Formula	Symmetry	System	Method	Remark	Result	observed
MnRhPd4	Pnma	-	PBE	-	magnetic moment 0.0 μB/atom	-
Pb₃CdSe₄	C2/m	(100) plane strained biaxially by +3%, remaining dimensions unchanged	PBEsol	-	strain energy 16.82 meV atom⁻¹; half-trace of the in-plane stress tensor (compression negative) 3.212 GPa	-
WMoS₃Se	Cm	(100) plane strained biaxially by +1.5%, remaining dimensions unchanged	r2SCAN+D3(BJ)	-	direction-averaged hole mass mh (harmonic mean) 0.715 m_0; strain energy 6.969 meV atom⁻¹; half-trace of the in-plane stress tensor (compression negative) 4.059 GPa	-
Al₃GaO₆	Cm	-	PBE	-	softest optical mode frequency at q = 0 (negative if unstable) 153.2 cm^-1	-
ZnO (zinc oxide)	P4₂/mnm	at p = 1.5 GPa	PBEsol	-	softest optical mode frequency at q = 0 (negative if unstable) 28.23 cm^-1	-
InAl₂N₃	Cc	(010) plane strained biaxially by +1.5%, remaining dimensions unchanged	PBE0@PBE	-	calculated minimum direct band gap 3.707 eV	-
MgSiO₃ (magnesium metasilicate)	Imm2	Imm2 starting structure	MS2	-	formation enthalpy -2.8 eV atom⁻¹	MgSiO3 (enstatite, Pbca): formation enthalpy = -1547.8 kJ/mol, or -3.2084 eV/atom (298 K)
α-zirconium	-	[11-20] axis strained uniaxially by +2%	EAM (force field)	without LO-TO splitting	top zone-centre optical mode 181 cm^-1	-
CdCuO₂	R3m	-	LDA	-	magnetic moment 0.0 μB/atom	-
Li₂Pt₇Pd₇	Cm	biaxially strained by +1.6% in the (010) plane	PET-OMat-S (machine-learned potential)	-	V/N 15 Å^3/atom	-
WMoN₂	Pnnm	-	PBE	doubtful: the cells may differ in a second way, such as a distortion that only some of them made, so their differences needn't come from the stated change	density of states N(E) averaged over approximately EF ± 0.4 eV 0.450 states/eV per atom; configurational energy (Cm ordering taken as zero) 12.55 meV atom⁻¹	-
cubic boron arsenide	F-43m	-	GW (G₀W₀@LDA)	-	calculated E_gap 1.8 eV	band gap = 1.83 eV (zincblende, single crystal, UV-Vis transmission)
C15b MgCu₄Sn	-	-	PBE	-	V/N 15 Å^3/atom	-
HfSnTe₄	I-4	biaxially strained by +1.2% in the (001) plane	PBE	-	a-axis length 6.561 Å; c 11.55 Å; density 5.394 g cm⁻³; nearest-neighbor distance averaged over all atoms 2.761 Å; shortest Te nearest-neighbour distance 2.751 Å; longest Te bond length in the first coordination shell 2.809 Å	-
NaSbF₆ (sodium hexafluoroantimonate)	Fm-3m	[110] axis strained uniaxially by -0.8%	PET-OMAD-S+D3(BJ) (machine-learned potential)	-	strain energy 0.054 meV atom⁻¹; uniaxial stress σ (positive in tension) -0.115 GPa	-
Ag5CuGe2	Pmm2	-	PW91	-	V/N 17 Å^3/atom	-